We ran DFT-PBE on orthorhombic BiPbMn₂ in Amm2 and found that its lattice constant a is 4.149 Å, its b-axis lattice constant is 3.995 Å and its lattice parameter c is 10.49 Å.

We ran DFT-PBE on Sc2Co3Ga10 in P4/mbm and found that its lattice constant a is 8.627 Å and its lattice parameter c is 6.212 Å.

When monoclinic ordered W₀.₂₅Mo₀.₇₅Si₂ in C2/m is calculated with DFT (r2SCAN), the lattice constant a is 8.448 Å, the b-axis lattice constant is 3.206 Å, the lattice parameter c is 12.40 Å, the calculated density is 7.195 g/cm3, the avg. NN distance rNN is 2.585 Å and the ∠(a, c) of the conventional cell is 106.8 deg.

When Ag5LiF6 in P-3m1 (-2% biaxial strain in the (0001) plane) is calculated with DFT-PBE, the lattice constant a is 3.080 Å, the lattice parameter c is 19.73 Å, the calculated density is 6.765 g/cm3, the avg. NN distance rNN is 2.390 Å, the minimum distance from Ag to its nearest neighbors is 2.489 Å and the first-shell Ag bond distance (max.) is 2.520 Å.

We ran PBE+D3(BJ) on CdPTe3 in C2/m (+3.6% biaxial strain in the (001) plane) and found that its lattice constant a is 7.217 Å, its b-axis lattice constant is 12.50 Å, its lattice parameter c is 7.333 Å, its calculated density is 5.584 g/cm3, its avg. NN distance rNN is 2.541 Å and its minimum distance from Cd to its nearest neighbors is 3.032 Å.

When NbTaSi2 in Pmm2 is calculated with DFT-PBEsol, the lattice constant a is 3.237 Å, the b-axis lattice constant is 3.978 Å, the lattice parameter c is 4.857 Å, the calculated density is 8.762 g/cm3, the avg. NN distance rNN is 2.645 Å and the minimum distance from Ta to its nearest neighbors is 2.645 Å.

We ran DFT-PBE on MnPt6Ni5 in P4/mmm (-1% biaxial strain in the (001) plane) and found that its lattice constant a is 2.711 Å, its lattice parameter c is 22.12 Å, its calculated density is 15.52 g/cm3, its avg. NN distance rNN is 2.653 Å, its minimum distance from Mn to its nearest neighbors is 2.711 Å and its first-shell Mn bond distance (max.) is 2.711 Å.

When Li3Al2 in R-3m is calculated with DFT-PBEsol, the lattice constant a is 4.441 Å, the lattice parameter c is 14.10 Å, the calculated density is 1.546 g/cm3, the avg. NN distance rNN is 2.724 Å, the minimum distance from Li to its nearest neighbors is 2.729 Å and the first-shell Li bond distance (max.) is 3.230 Å. As measured, Li3Al2 (R-3m) has a = 4.508, c = 14.259 Å.

When orthorhombic SbSBr (antimony sulfobromide) in Pnma (-2% (010) biaxial strain) is calculated with PBE+D3(BJ), the lattice constant a is 8.017 Å, the b-axis lattice constant is 3.971 Å, the lattice parameter c is 9.530 Å, the calculated density is 5.117 g/cm3, the avg. NN distance rNN is 2.655 Å and the minimum distance from Sb to its nearest neighbors is 2.511 Å. Experimentally, SbSBr (Pnma) has a = 8.26, b = 3.97, c = 9.79 Å (diffraction, on the paper's own axes). Experimentally, unstrained SbSBr (Pnma) has a density of 4.94 g/cm³ (298 K, X-ray).

When hexagonal In₂PCl in P6̄m2 is calculated with rev-vdW-DF2, the lattice constant a is 4.180 Å, the lattice parameter c is 18.27 Å, the calculated density is 3.557 g/cm3 and the avg. NN distance rNN is 2.666 Å.

We ran DFT-PBEsol on alpha-tantalum hemicarbide (-2.4% (0001) biaxial strain) and found that its lattice constant a is 3.023 Å, its lattice parameter c is 4.995 Å, its calculated density is 15.71 g/cm3, its avg. NN distance rNN is 2.158 Å, its minimum distance from C to its nearest neighbors is 2.158 Å and its first-shell C bond distance (max.) is 2.158 Å. When unstrained Ta2C (P-3m1) is measured, the density is 15 g/cm³. When unstrained Ta2C (α, hexagonal, P-3m1) is measured, a = 3.091 Å.

When stumpflite (PtSb) is calculated with DFT-PBEsol, the lattice constant a is 4.172 Å, the lattice parameter c is 5.459 Å, the calculated density is 12.79 g/cm3 and the avg. NN distance rNN is 2.749 Å. Experimentally, PtSb (P63/mmc) has a = 4.12, c = 5.47 Å (diffraction).

We ran DFT (LDA) on rhombohedral ordered Ge₀.₁₂₅Si₀.₈₇₅ in R3m (+2% (0001) biaxial strain) and found that its lattice constant a is 3.922 Å, its lattice parameter c is 37.31 Å, its calculated density is 2.697 g/cm3, its avg. NN distance rNN is 2.355 Å, its minimum distance from Ge to its nearest neighbors is 2.390 Å and its first-shell Ge bond distance (max.) is 2.397 Å.

We ran DFT-PBEsol on orthorhombic ordered W₀.₇₅Mo₀.₂₅O₃ in Pmm2 and found that its lattice constant a is 5.302 Å, its b-axis lattice constant is 10.61 Å, its lattice parameter c is 3.954 Å, its calculated density is 6.269 g/cm3 and its avg. NN distance rNN is 1.818 Å.

When trigonal MoTaS₂Se₂ in P3m1 (-1.5% (0001) biaxial strain) is calculated with PBE+D3(BJ), the lattice constant a is 3.240 Å, the lattice parameter c is 12.41 Å, the calculated density is 7.339 g/cm3, the avg. NN distance rNN is 2.466 Å, the minimum distance from Se to its nearest neighbors is 2.530 Å and the first-shell Se bond distance (max.) is 2.575 Å.

When KTaO3 in Pm-3m is calculated with DFT-PBE, the lattice constant a is 4.029 Å, the calculated density is 6.808 g/cm3, the avg. NN distance rNN is 2.181 Å, the minimum distance from O to its nearest neighbors is 2.014 Å and the first-shell O bond distance (max.) is 2.014 Å. As measured, it has a = 3.989 Å (single crystal) and a density of 7.022 g/cm³ (cubic perovskite, calculated from crystal structure).